We ran Boltzmann equation in r2SCAN on MgSeO3 (Pnma) and found that its r2SCAN BTE coherent share of κ$_{lat}$ at 300 K is 5.64 %, its r2SCAN Boltzmann-transport lattice thermal conductivity anisotropy (highest/lowest direction) at 300 K is 1.05, its r2SCAN BTE phonon thermal conductivity κ$_{ph}$ in the direction of poorest heat conduction at 300 K is 5.98 W/(m·K), its mean ratio of phonon line width to phonon frequency at 300 K (DFT-BTE, r2SCAN) is 1.79 % and its Tr(κ$_L$)/3 (r2SCAN, T = 300 K) is 6.17 W/(m·K).
We ran Boltzmann equation in r2SCAN on AgGa3As2Se2 (P-4m2) and found that its r2SCAN BTE coherent share of κ$_{lat}$ at 300 K is 4.85 %, its r2SCAN Boltzmann-transport lattice thermal conductivity anisotropy (highest/lowest direction) at 300 K is 3.27, its r2SCAN BTE phonon thermal conductivity κ$_{ph}$ in the direction of poorest heat conduction at 300 K is 0.95 W/(m·K), its mean ratio of phonon line width to phonon frequency at 300 K (DFT-BTE, r2SCAN) is 2.95 % and its r2SCAN BTE lattice thermal conductivity at 300 K, averaged over x, y and z is 2.38 W/(m·K).
We ran Boltzmann equation in r2SCAN on Ag$_2$MgSiTeSe$_3$ (Cm, monoclinic) and found that its r2SCAN BTE coherent share of κ$_{lat}$ at 300 K is 18.04 %, its r2SCAN Boltzmann-transport lattice thermal conductivity anisotropy (highest/lowest direction) at 300 K is 1.53, its r2SCAN BTE phonon thermal conductivity κ$_{ph}$ in the direction of poorest heat conduction at 300 K is 0.58 W/(m·K), its r2SCAN average phonon linewidth-to-frequency ratio at 300 K is 5.8 % and its r2SCAN BTE lattice thermal conductivity at 300 K, averaged over x, y and z is 0.74 W/(m·K).
When SrSn$_2$P$_2$ (R-3m, rhombohedral) is calculated with Boltzmann equation in r2SCAN+rVV10, the r2SCAN BTE coherent share of κ$_{lat}$ at 300 K is 1.41 % and the mean ratio of phonon line width to phonon frequency at 300 K (DFT-BTE, r2SCAN) is 0.87 %.
We ran Boltzmann equation in r2SCAN+rVV10 on CdZn$_2$Se$_3$ (Cc, monoclinic) and found that its r2SCAN BTE coherent share of κ$_{lat}$ at 300 K is 2.71 %, its r2SCAN Boltzmann-transport lattice thermal conductivity anisotropy (highest/lowest direction) at 300 K is 1.14, its r2SCAN BTE phonon thermal conductivity κ$_{ph}$ in the direction of poorest heat conduction at 300 K is 5.48 W/(m·K), its mean ratio of phonon line width to phonon frequency at 300 K (DFT-BTE, r2SCAN) is 1.65 % and its mean phonon thermal conductivity κ$_{ph}$ at 300 K calculated using r2SCAN with van der Waals corrections is 5.82 W/(m·K).
We ran Boltzmann equation in r2SCAN on TlAc$_3$O$_6$ (Cmc2$_1$, orthorhombic) and found that its r2SCAN BTE coherent share of κ$_{lat}$ at 300 K is 9.91 %, its ratio of the largest to the smallest principal lattice thermal conductivity at 300 K calculated with r2SCAN is 1.53, its κ$_{lat}$ along the lowest-conductivity axis (T = 300 K, r²SCAN) is 2.41 W/(m·K), its r2SCAN average phonon linewidth-to-frequency ratio at 300 K is 2.6 % and its r2SCAN BTE lattice thermal conductivity at 300 K, averaged over x, y and z is 2.85 W/(m·K).
When NaSrAs (P-62m) is calculated with Boltzmann equation in r2SCAN, the r2SCAN BTE coherent share of κ$_{lat}$ at 300 K is 5.85 %, the ratio of the largest to the smallest principal lattice thermal conductivity at 300 K calculated with r2SCAN is 1.33, the κ$_{lat}$ along the lowest-conductivity axis (T = 300 K, r²SCAN) is 2.30 W/(m·K), the r2SCAN average phonon linewidth-to-frequency ratio at 300 K is 1.3 % and the r2SCAN BTE lattice thermal conductivity at 300 K, averaged over x, y and z is 2.55 W/(m·K).
When Mg$_3$Al$_2$Se$_6$ (R3, rhombohedral) is calculated with Boltzmann equation in r2SCAN+rVV10, the r2SCAN BTE coherent share of κ$_{lat}$ at 300 K is 2.26 %, the r2SCAN Boltzmann-transport lattice thermal conductivity anisotropy (highest/lowest direction) at 300 K is 1.08, the r2SCAN BTE phonon thermal conductivity κ$_{ph}$ in the direction of poorest heat conduction at 300 K is 4.32 W/(m·K), the mean ratio of phonon line width to phonon frequency at 300 K (DFT-BTE, r2SCAN) is 1.17 % and the mean phonon thermal conductivity κ$_{ph}$ at 300 K calculated using r2SCAN with van der Waals corrections is 4.43 W/(m·K).
We ran Boltzmann equation in r2SCAN on ordered ZnSe$_{0.8}$S$_{0.2}$ (R3m, rhombohedral) and found that its r2SCAN BTE coherent share of κ$_{lat}$ at 300 K is 1.00 %, its r2SCAN Boltzmann-transport lattice thermal conductivity anisotropy (highest/lowest direction) at 300 K is 1.17, its r2SCAN BTE phonon thermal conductivity κ$_{ph}$ in the direction of poorest heat conduction at 300 K is 13.37 W/(m·K), its mean ratio of phonon line width to phonon frequency at 300 K (DFT-BTE, r2SCAN) is 1.30 %, its r2SCAN BTE lattice thermal conductivity at 300 K, averaged over x, y and z is 14.89 W/(m·K) and its average lattice thermal conductivity at 300 K for a grain size of 20 nm (r2SCAN) is 3.04 W/(m·K).
We ran Boltzmann equation in r2SCAN on Be$_2$PN$_3$ (Cmc2$_1$, orthorhombic) and found that its r2SCAN BTE coherent share of κ$_{lat}$ at 300 K is 0.17 %, its r2SCAN Boltzmann-transport lattice thermal conductivity anisotropy (highest/lowest direction) at 300 K is 1.42, its r2SCAN BTE phonon thermal conductivity κ$_{ph}$ in the direction of poorest heat conduction at 300 K is 96.47 W/(m·K), its mean ratio of phonon line width to phonon frequency at 300 K (DFT-BTE, r2SCAN) is 0.20 % and its Tr(κ$_L$)/3 (r2SCAN, T = 300 K) is 115.0 W/(m·K).
When Li2SnS3 (Cc) is calculated with Boltzmann equation in r2SCAN, the r2SCAN BTE coherent share of κ$_{lat}$ at 300 K is 2.19 %, the r2SCAN Boltzmann-transport lattice thermal conductivity anisotropy (highest/lowest direction) at 300 K is 1.76, the r2SCAN BTE phonon thermal conductivity κ$_{ph}$ in the direction of poorest heat conduction at 300 K is 4.58 W/(m·K), the mean ratio of phonon line width to phonon frequency at 300 K (DFT-BTE, r2SCAN) is 1.44 % and the r2SCAN BTE lattice thermal conductivity at 300 K, averaged over x, y and z is 5.88 W/(m·K).
When hexagonal delafossite CuScO$_2$ is calculated with Boltzmann equation in r2SCAN, the r2SCAN BTE coherent share of κ$_{lat}$ at 300 K is 0.90 % and the mean ratio of phonon line width to phonon frequency at 300 K (DFT-BTE, r2SCAN) is 1.31 %.
Measurements on Mg2Si (Fm-3m) find a thermal conductivity of 7.78 W/(m K) (300 K). When Mg$_2$Si (Fm-3m, cubic) is calculated with Boltzmann equation in r2SCAN, the r2SCAN BTE coherent share of κ$_{lat}$ at 300 K is 1.04 %, the r2SCAN Boltzmann-transport lattice thermal conductivity anisotropy (highest/lowest direction) at 300 K is 1.00, the r2SCAN BTE phonon thermal conductivity κ$_{ph}$ in the direction of poorest heat conduction at 300 K is 12.44 W/(m·K), the mean ratio of phonon line width to phonon frequency at 300 K (DFT-BTE, r2SCAN) is 1.39 % and the Tr(κ$_L$)/3 (r2SCAN, T = 300 K) is 12.4 W/(m·K).
Experimentally, Li3Sb (Fm-3m) has a thermal conductivity of 2 W/(m K) (polycrystal, 98% dense, 300 K, less the electrons' part, laser flash with Dulong-Petit heat capacity). When Li3Sb (P63/mmc) is calculated with Boltzmann equation in r2SCAN+rVV10 (remark: relaxed again to a volume 11% larger than its try's), the r2SCAN BTE coherent share of κ$_{lat}$ at 300 K is 6.70 %, the r2SCAN Boltzmann-transport lattice thermal conductivity anisotropy (highest/lowest direction) at 300 K is 1.10, the r2SCAN BTE phonon thermal conductivity κ$_{ph}$ in the direction of poorest heat conduction at 300 K is 2.84 W/(m·K), the mean ratio of phonon line width to phonon frequency at 300 K (DFT-BTE, r2SCAN) is 6.86 % and the r2SCAN BTE lattice thermal conductivity at 300 K, averaged over x, y and z is 3.04 W/(m·K).
When YIn$_3$N$_4$ (Cm, monoclinic) is calculated with Boltzmann equation in r2SCAN, the r2SCAN BTE coherent share of κ$_{lat}$ at 300 K is 0.00 %, the r2SCAN Boltzmann-transport lattice thermal conductivity anisotropy (highest/lowest direction) at 300 K is 1.40, the κ$_{lat}$ along the lowest-conductivity axis (T = 300 K, r²SCAN) is 37.5 W/(m·K), the mean ratio of phonon line width to phonon frequency at 300 K (DFT-BTE, r2SCAN) is 0.30 % and the r2SCAN BTE lattice thermal conductivity at 300 K, averaged over x, y and z is 44.44 W/(m·K).
When ilmenite-type ZnGeO$_3$ (R-3, rhombohedral) is calculated with Boltzmann equation in r2SCAN+rVV10, the r2SCAN BTE coherent share of κ$_{lat}$ at 300 K is 3.46 %, the r2SCAN Boltzmann-transport lattice thermal conductivity anisotropy (highest/lowest direction) at 300 K is 1.43, the r2SCAN BTE phonon thermal conductivity κ$_{ph}$ in the direction of poorest heat conduction at 300 K is 8.16 W/(m·K), the mean ratio of phonon line width to phonon frequency at 300 K (DFT-BTE, r2SCAN) is 1.70 %, the r2SCAN BTE lattice thermal conductivity at 300 K, averaged over x, y and z is 10.49 W/(m·K) and the average lattice thermal conductivity at 300 K for a grain size of 20 nm (r2SCAN+rVV10) is 4.004 W/(m·K).
When MgCd$_2$ZnTe$_4$ (I-4, tetragonal) is calculated with Boltzmann equation in r2SCAN, the r2SCAN BTE coherent share of κ$_{lat}$ at 300 K is 1.38 %, the r2SCAN Boltzmann-transport lattice thermal conductivity anisotropy (highest/lowest direction) at 300 K is 1.06, the r2SCAN BTE phonon thermal conductivity κ$_{ph}$ in the direction of poorest heat conduction at 300 K is 4.83 W/(m·K), the mean ratio of phonon line width to phonon frequency at 300 K (DFT-BTE, r2SCAN) is 1.33 % and the Tr(κ$_L$)/3 (r2SCAN, T = 300 K) is 5 W/(m·K).
When CdAl$_4$As$_4$S (R3m, rhombohedral) is calculated with Boltzmann equation in r2SCAN, the r2SCAN BTE coherent share of κ$_{lat}$ at 300 K is 0.48 %, the r2SCAN Boltzmann-transport lattice thermal conductivity anisotropy (highest/lowest direction) at 300 K is 2.99, the r2SCAN BTE phonon thermal conductivity κ$_{ph}$ in the direction of poorest heat conduction at 300 K is 8.52 W/(m·K), the mean ratio of phonon line width to phonon frequency at 300 K (DFT-BTE, r2SCAN) is 0.54 % and the Tr(κ$_L$)/3 (r2SCAN, T = 300 K) is 19.8 W/(m·K).
When ScSe$_2$ (C2/m, monoclinic) is calculated with Boltzmann equation in r2SCAN, the r2SCAN BTE coherent share of κ$_{lat}$ at 300 K is 2.21 %, the r2SCAN Boltzmann-transport lattice thermal conductivity anisotropy (highest/lowest direction) at 300 K is 2.73, the r2SCAN BTE phonon thermal conductivity κ$_{ph}$ in the direction of poorest heat conduction at 300 K is 2.80 W/(m·K), the mean ratio of phonon line width to phonon frequency at 300 K (DFT-BTE, r2SCAN) is 1.55 %, the r2SCAN BTE lattice thermal conductivity at 300 K, averaged over x, y and z is 5.76 W/(m·K) and the average lattice thermal conductivity at 300 K for a grain size of 50 nm (r2SCAN) is 3.3 W/(m·K).
When orthorhombic Bi$_2$SiO$_5$ (Cmc2$_1$, orthorhombic) is calculated with Boltzmann equation in r2SCAN, the r2SCAN BTE coherent share of κ$_{lat}$ at 300 K is 22.60 %, the r2SCAN Boltzmann-transport lattice thermal conductivity anisotropy (highest/lowest direction) at 300 K is 3.00, the κ$_{lat}$ along the lowest-conductivity axis (T = 300 K, r²SCAN) is 1.07 W/(m·K), the mean ratio of phonon line width to phonon frequency at 300 K (DFT-BTE, r2SCAN) is 4.15 % and the r2SCAN BTE lattice thermal conductivity at 300 K, averaged over x, y and z is 2.01 W/(m·K).
We ran Boltzmann equation in r2SCAN on hexagonal Li2O2 (P63/mmc) and found that its r2SCAN BTE coherent share of κ$_{lat}$ at 300 K is 8.05 %, its r2SCAN Boltzmann-transport lattice thermal conductivity anisotropy (highest/lowest direction) at 300 K is 1.29, its r2SCAN BTE phonon thermal conductivity κ$_{ph}$ in the direction of poorest heat conduction at 300 K is 5.67 W/(m·K), its mean ratio of phonon line width to phonon frequency at 300 K (DFT-BTE, r2SCAN) is 3.99 %, its r2SCAN BTE lattice thermal conductivity at 300 K, averaged over x, y and z is 6.77 W/(m·K) and its average lattice thermal conductivity at 300 K for a grain size of 20 nm (r2SCAN) is 4.93 W/(m·K).
We ran Boltzmann equation in r2SCAN on NaP$_4$N$_7$ (C2/c, monoclinic) and found that its r2SCAN BTE coherent share of κ$_{lat}$ at 300 K is 2.87 %, its r2SCAN Boltzmann-transport lattice thermal conductivity anisotropy (highest/lowest direction) at 300 K is 2.66, its r2SCAN BTE phonon thermal conductivity κ$_{ph}$ in the direction of poorest heat conduction at 300 K is 10.91 W/(m·K), its mean ratio of phonon line width to phonon frequency at 300 K (DFT-BTE, r2SCAN) is 0.83 % and its Tr(κ$_L$)/3 (r2SCAN, T = 300 K) is 19.1 W/(m·K).
We ran Boltzmann equation in r2SCAN on Gd$_2$Sn$_2$O$_7$ (Fd-3m, cubic) and found that its r2SCAN BTE coherent share of κ$_{lat}$ at 300 K is 11.00 % and its r2SCAN average phonon linewidth-to-frequency ratio at 300 K is 3.1 %.
In the lab, ZrO2 (phase not stated) shows a thermal conductivity of 2 W/(m K) (typical value). We ran Boltzmann equation in r2SCAN on ferroelectric orthorhombic ZrO$_2$ and found that its r2SCAN BTE coherent share of κ$_{lat}$ at 300 K is 5.63 %, its r2SCAN Boltzmann-transport lattice thermal conductivity anisotropy (highest/lowest direction) at 300 K is 1.25, its r2SCAN BTE phonon thermal conductivity κ$_{ph}$ in the direction of poorest heat conduction at 300 K is 7.78 W/(m·K), its mean ratio of phonon line width to phonon frequency at 300 K (DFT-BTE, r2SCAN) is 1.87 % and its Tr(κ$_L$)/3 (r2SCAN, T = 300 K) is 8.6 W/(m·K).
We ran Boltzmann equation in r2SCAN on orthorhombic ZnSiN$_2$ and found that its r2SCAN BTE coherent share of κ$_{lat}$ at 300 K is 0.41 %, its r2SCAN Boltzmann-transport lattice thermal conductivity anisotropy (highest/lowest direction) at 300 K is 1.19, its r2SCAN BTE phonon thermal conductivity κ$_{ph}$ in the direction of poorest heat conduction at 300 K is 50.73 W/(m·K), its r2SCAN average phonon linewidth-to-frequency ratio at 300 K is 0.8 % and its r2SCAN BTE lattice thermal conductivity at 300 K, averaged over x, y and z is 54.38 W/(m·K).
When Mg4Te3Se (P-4m2) is calculated with Boltzmann equation in r2SCAN+rVV10, the r2SCAN BTE coherent share of κ$_{lat}$ at 300 K is 0.72 %, the lattice thermal conductivity anisotropy κ$_{max}$/κ$_{min}$ at 300 K (dispersion-corrected r2SCAN) is 1.24, the minimum over directions of the lattice thermal conductivity (LTC) at 300 K using r²SCAN with a dispersion correction is 8.70 W/(m·K), the mode-averaged phonon linewidth normalized by frequency at 300 K in r2SCAN with van der Waals corrections is 0.8 % and the r2SCAN BTE lattice thermal conductivity at 300 K, averaged over x, y and z is 10.09 W/(m·K).
When CuCoMn4S8 (F-43m) is calculated with Boltzmann equation in r2SCAN, the r2SCAN BTE coherent share of κ$_{lat}$ at 300 K is 4.00 % and the mean ratio of phonon line width to phonon frequency at 300 K (DFT-BTE, r2SCAN) is 1.50 %.
Experimentally, ZrCoSb (F-43m) has a thermal conductivity of 19 W/(m K) (polycrystal, 295 K). We ran Boltzmann equation in r2SCAN on half-Heusler ZrCoSb and found that its r2SCAN BTE coherent share of κ$_{lat}$ at 300 K is 0.47 %, its r2SCAN Boltzmann-transport lattice thermal conductivity anisotropy (highest/lowest direction) at 300 K is 1.00, its r2SCAN BTE phonon thermal conductivity κ$_{ph}$ in the direction of poorest heat conduction at 300 K is 25.85 W/(m·K), its mean ratio of phonon line width to phonon frequency at 300 K (DFT-BTE, r2SCAN) is 0.44 % and its r2SCAN BTE lattice thermal conductivity at 300 K, averaged over x, y and z is 25.85 W/(m·K).
We ran Boltzmann equation in r2SCAN+rVV10 on AlSe (P6$_3$/mmc, hexagonal) and found that its r2SCAN BTE coherent share of κ$_{lat}$ at 300 K is 0.14 %, its r2SCAN Boltzmann-transport lattice thermal conductivity anisotropy (highest/lowest direction) at 300 K is 17.63, its r2SCAN BTE phonon thermal conductivity κ$_{ph}$ in the direction of poorest heat conduction at 300 K is 2.00 W/(m·K), its mean ratio of phonon line width to phonon frequency at 300 K (DFT-BTE, r2SCAN) is 0.63 % and its r2SCAN BTE lattice thermal conductivity at 300 K, averaged over x, y and z is 24.14 W/(m·K).
When AgMg$_2$AlTe$_4$ (I-42m, tetragonal) is calculated with Boltzmann equation in r2SCAN, the r2SCAN BTE coherent share of κ$_{lat}$ at 300 K is 2.48 %, the r2SCAN Boltzmann-transport lattice thermal conductivity anisotropy (highest/lowest direction) at 300 K is 1.02, the r2SCAN BTE phonon thermal conductivity κ$_{ph}$ in the direction of poorest heat conduction at 300 K is 2.85 W/(m·K), the mean ratio of phonon line width to phonon frequency at 300 K (DFT-BTE, r2SCAN) is 1.52 % and the Tr(κ$_L$)/3 (r2SCAN, T = 300 K) is 2.87 W/(m·K).
When Al$_2$TeS$_2$ (I4$_1$md, tetragonal) is calculated with Boltzmann equation in r2SCAN, the r2SCAN BTE coherent share of κ$_{lat}$ at 300 K is 1.88 %, the r2SCAN Boltzmann-transport lattice thermal conductivity anisotropy (highest/lowest direction) at 300 K is 1.07, the r2SCAN BTE phonon thermal conductivity κ$_{ph}$ in the direction of poorest heat conduction at 300 K is 5.01 W/(m·K), the mean ratio of phonon line width to phonon frequency at 300 K (DFT-BTE, r2SCAN) is 0.98 % and the Tr(κ$_L$)/3 (r2SCAN, T = 300 K) is 5.13 W/(m·K).
We ran Boltzmann equation in r2SCAN on GaSbO4 (P21/c) and found that its r2SCAN BTE coherent share of κ$_{lat}$ at 300 K is 1.77 %, its r2SCAN Boltzmann-transport lattice thermal conductivity anisotropy (highest/lowest direction) at 300 K is 1.56, its κ$_{lat}$ along the lowest-conductivity axis (T = 300 K, r²SCAN) is 16.7 W/(m·K), its mean ratio of phonon line width to phonon frequency at 300 K (DFT-BTE, r2SCAN) is 1.10 % and its r2SCAN BTE lattice thermal conductivity at 300 K, averaged over x, y and z is 19.98 W/(m·K).